{"compound": "TiCa2O4", "space_group": "Pbam", "method": "AM05", "atomic volume [Å^3/atom]": 12}
{"compound": "Li3AgCl4", "space_group": "I-42m", "method": "DFT (PBEsol)", "atomic volume [Å^3/atom]": 21}
{"compound": "PdCoNb", "space_group": "Imm2", "method": "RPA@r2SCAN", "formation energy from the elements [eV/atom]": -0.2}
{"compound": "Zn2Be2Se3Te", "space_group": "R3m", "method": "DFT (PBEsol)", "softest optical mode frequency at q = 0 (negative if unstable) [cm⁻¹]": 37.94}
{"compound": "Ra3SrTe4", "space_group": "Cmmm", "method": "DFT (LDA)", "hole eff. mass (directional harmonic avg.) [m0]": 0.341}
{"compound": "BaOCl", "space_group": "C2/m", "method": "HSE06+D3", "mass density [g cm⁻³]": 4.356, "mean nearest-neighbour (NN) spacing [Å]": 2.379, "a [Å]": 6.999, "b-axis lattice constant [Å]": 5.503, "cell parameter along the c axis [Å]": 7.489, "conventional-cell β [degrees]": 93.81}
{"compound": "strontium thioaluminate", "space_group": "I422", "method": "DFT (r2SCAN)", "atomic volume [Å^3/atom]": 24}
{"compound": "Cd2BeSe3", "space_group": "P3m1", "method": "DFT (PBEsol)", "C13 [GPa]": 41.29, "C33 [GPa]": 117.0, "C44 [GPa]": 16.71, "Poisson's ratio from the Hill-averaged bulk and shear moduli": 0.350, "vL (polycrystal) [km s⁻¹]": 3.876, "polycrystalline shear wave velocity [km s⁻¹]": 1.863}
{"compound": "ZrAgZn", "space_group": "P-6m2", "method": "DFT (r2SCAN)", "ρλ along the c-axis [10⁻¹⁶ Ω m²]": 6.061}
{"compound": "GaAl4As3N2", "space_group": "R3m", "method": "PET-OMAD-S (machine-learned potential)", "softest optical mode frequency at q = 0 (negative if unstable) [cm⁻¹]": 50.62}
{"compound": "BeLiVO4", "space_group": "I-4", "system": "+2.25% biaxial strain in the (100) plane", "method": "DFT (r2SCAN)", "softest optical mode frequency at q = 0 (negative if unstable) [cm⁻¹]": 221.5, "mean electronic dielectric constant ε∞": 3.306, "orientationally averaged refractive index in the long-wavelength limit": 1.818}
{"compound": "HgAgCuGeS4", "space_group": "I-4", "method": "PET-OMat-S (machine-learned potential)", "polycrystalline shear wave velocity [km s⁻¹]": 1.998, "elastic Debye temperature θD [K]": 238.4}
{"compound": "PtRu2Ta", "space_group": "I-4m2", "method": "DFT (PBEsol)", "elastic Debye temperature θD [K]": 438.8}
{"compound": "Mg3BN3", "space_group": "P4/mmm", "system": "-3% biaxial strain in the (001) plane", "method": "DFT (r2SCAN)", "remark": "doubtful: two programs disagree under PBEsol", "κL,c(300 K) [W m⁻¹ K⁻¹]": 19.58}
{"compound": "AgPtTa6", "space_group": "Pm-3", "method": "r2SCAN+rVV10", "atomic volume [Å^3/atom]": 17}
{"compound": "GaMgP", "space_group": "P4/nmm", "method": "r2SCAN+D4", "atomic volume [Å^3/atom]": 19}
{"compound": "ZrTaC2", "space_group": "R3m", "system": "on the lattice of TaNbC2", "method": "hybrid DFT (HSE06)", "DOS within ~0.2 eV of EF [states/eV per atom]": 0.358, "Fermi velocity averaged over the Fermi surface [10⁵ m/s]": 4.774}
{"compound": "WHg3N4", "space_group": "I-42m", "method": "DFT (r2SCAN)", "remark": "doubtful: the gap is so narrow that the bands may be crossed or inverted", "calculated smallest valence-to-conduction band gap at the same k-point [eV]": 0.721}
{"compound": "Ba2GeI6", "space_group": "R-3m", "method": "DFT (LDA)", "hole eff. mass (directional harmonic avg.) [m0]": 1.123}
{"compound": "AlCuSc2", "space_group": "P4/mmm", "method": "DFT (PBEsol)", "remark": "without LO-TO splitting", "ω_max(Γ) [cm⁻¹]": 284}
{"compound": "Sn5Si", "space_group": "P-62m", "method": "WC", "remark": "doubtful", "DOS within ~0.2 eV of EF [states/eV per atom]": 0.495}
{"compound": "VZnAgSO3", "space_group": "P1", "method": "r2SCANh", "calculated smallest valence-to-conduction band gap at the same k-point [eV]": 2.689}
{"compound": "Co5FeTe6", "space_group": "R-3", "method": "PET-OMat-S (machine-learned potential)", "atomic volume [Å^3/atom]": 17}
{"compound": "NaBrF2", "space_group": "P63/mmc", "method": "TM", "atomic volume [Å^3/atom]": 18}
{"compound": "ZnBa2Si", "space_group": "R3m", "method": "hybrid DFT (HSE06)", "bulk modulus K [GPa]": 21}
{"compound": "SnAg2MgSe4", "space_group": "I-42m", "method": "r2SCAN+rVV10", "hole eff. mass (directional harmonic avg.) [m0]": 0.234}
{"compound": "Zn3Pd2", "space_group": "P-3m1", "method": "hybrid DFT (HSE06)", "DOS within ~0.2 eV of EF [states/eV per atom]": 0.287}
{"compound": "AlCdCuS3", "space_group": "Cm", "method": "r2SCAN-L", "remark": "doubtful", "hole eff. mass (directional harmonic avg.) [m0]": 1.213}
{"compound": "Sn2CdPbS4", "space_group": "C2/m", "method": "DFT (LDA)", "atomic volume [Å^3/atom]": 23}
{"compound": "β-tin", "system": "+1.5% uniaxial strain along [100]", "method": "GFN1-xTB (tight binding)", "remark": "doubtful", "atomic volume [Å^3/atom]": 22, "measured": "unstrained Sn (I41/amd): volume 27.05 Å³/atom (diffraction)"}
{"compound": "InAuPt2", "space_group": "P4/mmm", "method": "WC", "DOS within ~0.2 eV of EF [states/eV per atom]": 0.183, "Fermi velocity averaged over the Fermi surface [10⁵ m/s]": 4.962}
{"compound": "Ti2MoSiC4", "space_group": "P3m1", "method": "TM", "DOS within ~0.2 eV of EF [states/eV per atom]": 0.329}